Simulation summary

DFT (PBEsol) gives gray tin (Sn) an average volume per atom of 35.0 Å³/atom. In the lab, Sn (Fd-3m) shows a volume of 34.19 Å³/atom (diffraction).
AM05 predicts that Ba2OPo (P4/nmm) has a reciprocal of the direction-averaged inverse hole effective mass of 0.571 mₑ.
DFT (PBEsol) predicts that Ta5NbSi4 (P4/m) has a formation energy of -0.62 eV per atom.
DFT (PBEsol) predicts that Zn5Au (P-62m) has a formation energy of -0.12 eV per atom.